DFT results

* monoclinic Au₂MgO₄ (C2/c): r2SCAN meta-GGA mean atomic volume 11.9 A^3/atom
* rhombohedral Al₁₄Pd₃₂Ta₃Zr₉ (R3m): r2SCAN meta-GGA mean atomic volume 15.9 A^3/atom
* trigonal Hf₃NiS₆ (P31m): r2SCAN meta-GGA mean atomic volume 19.9 A^3/atom
* rhombohedral zinc orthoperiodate (Zn₅I₂O₁₂) (R3̄): r2SCAN meta-GGA mean atomic volume 11.1 A^3/atom
* triclinic PdFe₃B₂ (P1̄): r2SCAN meta-GGA mean atomic volume 10.1 A^3/atom
* cubic Ti₄InCu₁₂Li₃Te₁₆ (I4̄3m): r2SCAN meta-GGA mean atomic volume 25.9 A^3/atom
* hexagonal Mn₂AsTe (P6̄m2): r2SCAN meta-GGA mean atomic volume 20.9 A^3/atom
* hexagonal GaSc₂AuO₅ (P6̄m2): r2SCAN meta-GGA mean atomic volume 12.3 A^3/atom
* tetragonal Ru₂Fe₂ZrHfSi₂ (P4̄m2): r2SCAN meta-GGA mean atomic volume 13.8 A^3/atom
* hexagonal Ru₃W (P6̄m2): r2SCAN meta-GGA mean atomic volume 14.1 A^3/atom
* rhombohedral Ti₄InS₈ (R3̄m): r2SCAN meta-GGA mean atomic volume 21.4 A^3/atom
* monoclinic TiHf₂O₆ (P2₁/c): r²SCAN0 mean atomic volume 11.0 A^3/atom
* orthorhombic In₂LiSbN₄ (Pmn2₁): r²SCAN+rVV10 mean atomic volume 14.3 A^3/atom
* rhombohedral CoHfB₂O₆ (R3̄): HSE06 hybrid DFT mean atomic volume 9.9 A^3/atom
* RbNaCu2Te2 (P-3m1): r2SCAN meta-GGA mean atomic volume 27.2 A^3/atom
* rhombohedral Zr₃Y₅N₈ (R3̄m): r2SCAN meta-GGA mean atomic volume 13.5 A^3/atom
* rhombohedral Sn₃Li (R3̄m): r2SCAN meta-GGA mean atomic volume 30.4 A^3/atom
* ruarsite (RuAsS) (P2₁/c): HSE06 hybrid DFT mean atomic volume 15.9 A^3/atom
* Ba3BeO4 (R-3c): r²SCAN+rVV10 mean atomic volume 17.3 A^3/atom
* N2O3 (P-421m): r²SCAN+rVV10 mean atomic volume 18.2 A^3/atom; vs observed: N2O3 (P212121): volume 14.18 Å³/atom (diffraction)
* monoclinic La₂SiTe₂ (P2₁/m): r2SCAN meta-GGA mean atomic volume 33.5 A^3/atom
* monoclinic MoIrO₆ (P2₁/c): r2SCAN meta-GGA mean atomic volume 12.7 A^3/atom
* tetragonal TiHfC₂ (P4/mmm): r2SCAN meta-GGA mean atomic volume 11.4 A^3/atom
* tetragonal Ir₅ScCsGe₂ (P4/mmm): r2SCAN meta-GGA mean atomic volume 20.3 A^3/atom
* monoclinic Fe₅O₇ (Cm): r²SCAN+U mean atomic volume 9.8 A^3/atom
* monoclinic Bi₅Te₆ (Cm), nonmagnetic calculation: r²SCAN+rVV10 mean atomic volume 40.3 A^3/atom
* rhombohedral BaMnB₂O₆ (R3̄): r²SCAN+rVV10 mean atomic volume 11.6 A^3/atom
* monoclinic Ti₃Sc₃N₅ (P2₁/c): r2SCAN meta-GGA mean atomic volume 11.4 A^3/atom
* orthorhombic W₂SiSe₆ (Aem2): r2SCAN meta-GGA mean atomic volume 27.7 A^3/atom
* tetragonal Pt₃Ni₂ (P4/m): r2SCAN meta-GGA mean atomic volume 13.6 A^3/atom
* spinel tin nitride: r²SCAN+rVV10 mean atomic volume 13.1 A^3/atom
* Y2Te5O13 (P-1): r²SCAN+rVV10 mean atomic volume 15.1 A^3/atom